{"compound": "BaTeF6", "space_group": "Fdd2", "method": "DFT (r2SCAN)", "volume per atom [Å^3/atom]": 16, "measured": "volume 16.11 Å³/atom (diffraction)"}
{"compound": "As1 Ca2 Mg1 P1", "space_group": "Cmc21", "method": "DFT (r2SCAN)", "volume per atom [Å^3/atom]": 24}
{"compound": "Co2 F6 Sr1", "space_group": "P-31m", "method": "r2SCAN+U", "volume per atom [Å^3/atom]": 14}
{"compound": "O6 Rh1 Sr3 Tb1", "space_group": "R-3c", "method": "DFT (r2SCAN)", "volume per atom [Å^3/atom]": 14}
{"compound": "Ca2WO5", "space_group": "C2", "method": "DFT (r2SCAN)", "volume per atom [Å^3/atom]": 15}
{"compound": "YNbN2", "space_group": "P63/mmc", "method": "DFT (r2SCAN)", "volume per atom [Å^3/atom]": 12}
{"compound": "K3As2Br9", "space_group": "P63/m", "method": "r2SCAN+rVV10", "volume per atom [Å^3/atom]": 31}
{"compound": "KCaMnCl5", "space_group": "C2/c", "method": "r2SCAN+U+rVV10", "volume per atom [Å^3/atom]": 29}
{"compound": "Cu1 P2 Y1 Zn1", "space_group": "P3m1", "method": "DFT (r2SCAN)", "volume per atom [Å^3/atom]": 18}
{"compound": "MgTa2N4", "space_group": "Cmcm", "method": "DFT (r2SCAN)", "volume per atom [Å^3/atom]": 11}
{"compound": "manganese thiochromite (MnCr2S4)", "space_group": "C2/m", "method": "DFT (r2SCAN)", "volume per atom [Å^3/atom]": 17, "measured": "MnCr2S4 (Fd-3m): volume 18.45 Å³/atom (diffraction)"}
{"compound": "CaH2P2O7", "space_group": "C2/c", "method": "DFT (r2SCAN)", "volume per atom [Å^3/atom]": 12}